{"formula": "Ga2Al4AsSb5", "sg": "P3m1", "xc": "HSE06 hybrid DFT", "cell volume per atom [Å³/atom]": 28.1}
{"formula": "CdSe₁₆W₄Zn₃", "sg": "No. 3", "xc": "PET-OMAD-S (machine-learned potential)", "cell volume per atom [Å³/atom]": 22.4}
{"formula": "LuNbSe4", "sg": "C2/c", "xc": "N12", "cell volume per atom [Å³/atom]": 23.3}
{"formula": "Co₃Si", "sg": "No. 194", "case": "-2.4% uniaxial strain along [0001]", "xc": "DFT (PBEsol)", "cell volume per atom [Å³/atom]": 10.0}
{"formula": "Co₂MnSn", "sg": "No. 225", "xc": "HSE12s", "remark": "doubtful", "cell volume per atom [Å³/atom]": 16.1, "lab value": "volume 13.57 Å³/atom (diffraction)"}
{"formula": "HfS₄Se₂V₂", "sg": "No. 164", "xc": "rVV10", "cell volume per atom [Å³/atom]": 20.7}
{"formula": "PdRb₂S₂", "sg": "No. 71", "xc": "SCAN+rVV10", "cell volume per atom [Å³/atom]": 25.8}
{"formula": "Ag₂PSr", "sg": "No. 119", "xc": "PET-OMat-S (machine-learned potential)", "cell volume per atom [Å³/atom]": 24.4}
{"formula": "Hf₂LaNi", "sg": "No. 123", "xc": "PET-OMat-S (machine-learned potential)", "cell volume per atom [Å³/atom]": 21.5}
{"formula": "ScRhNiZn", "sg": "F-43m", "xc": "vdW-DF-cx", "cell volume per atom [Å³/atom]": 14.0}
{"formula": "GaPt₂SbZr₂", "sg": "No. 122", "xc": "r2SCAN meta-GGA", "cell volume per atom [Å³/atom]": 20.7}
{"formula": "NiAs-type TiSe", "sg": "P63/mmc", "case": "+2% biaxial strain in the (11-20) plane", "xc": "HSE06 hybrid DFT", "cell volume per atom [Å³/atom]": 17.0, "lab value": "unstrained TiSe (P63/mmc): volume 17.06 Å³/atom (diffraction)"}
{"formula": "diamond-cubic Ge", "sg": "No. 227", "xc": "r2SCAN meta-GGA", "cell volume per atom [Å³/atom]": 22.8, "lab value": "volume 22.63 Å³/atom (298 K, diffraction)"}
{"formula": "GaNb₅", "sg": "No. 10", "xc": "MACE-MPA-0 (machine-learned potential)", "cell volume per atom [Å³/atom]": 17.6}
{"formula": "AuTa₅", "sg": "No. 10", "xc": "DFT (PBEsol)", "cell volume per atom [Å³/atom]": 17.4}
{"formula": "CClF₃", "sg": "No. 36", "case": "at 6 GPa", "xc": "r2SCAN+D3(BJ)-ATM", "cell volume per atom [Å³/atom]": 12.1}